DFT results

AgInS2 (C2/m) by r2SCAN -> mean atomic volume 24.0 A^3/atom [observed: AgInS2 (R-3m): volume = 19.76 Å³/atom (diffraction)]
Zr2FeIn(110) surface (P4/mmm), 11.1 Å thick film by rMS-RPBEl -> magnetic moment 0.12 μB per atom
Zr4CN (I41md), (110) surface, 8.1 Å film by PBEsol -> work function Φ 3.14 eV
Gd5Se2O10Br3 (C2/m), Sb_Se, on 1 of 4 sublattice sites by r2SCAN -> ΔE_sub -0.41 eV
CaPtSi(001) surface (P2_13), 6.3 Å thick film by r2SCAN -> average nearest-neighbor distance 2.523 Å, vertical distance between the film's topmost and bottommost nuclei 5.188 Å, minimum atomic pair distance r_min 2.265 Å
CaSn2Te3 (P-3m1), (10-10) surface, 11.6 Å film by PBEsol -> ionisation energy 4.77 eV
BaMgRu2O8 (I-4) by r2SCAN -> D_calc 4.992 g/cm³, average nearest-neighbor distance 1.893 Å, cell parameter a 5.241 Å, unit-cell parameter c 11.91 Å, average distance d_avg from Ba to the 8 nearest atoms 2.655 Å, average distance d_avg from Mg to the 8 nearest atoms 2.364 Å
Mg4Zn3 (R-3), neutral Mg vacancy (next to 2 Mg and 6 Zn), 28-atom cell by LDA -> average DOS within approximately ±0.4 eV of the Fermi level 0.303 states/eV per atom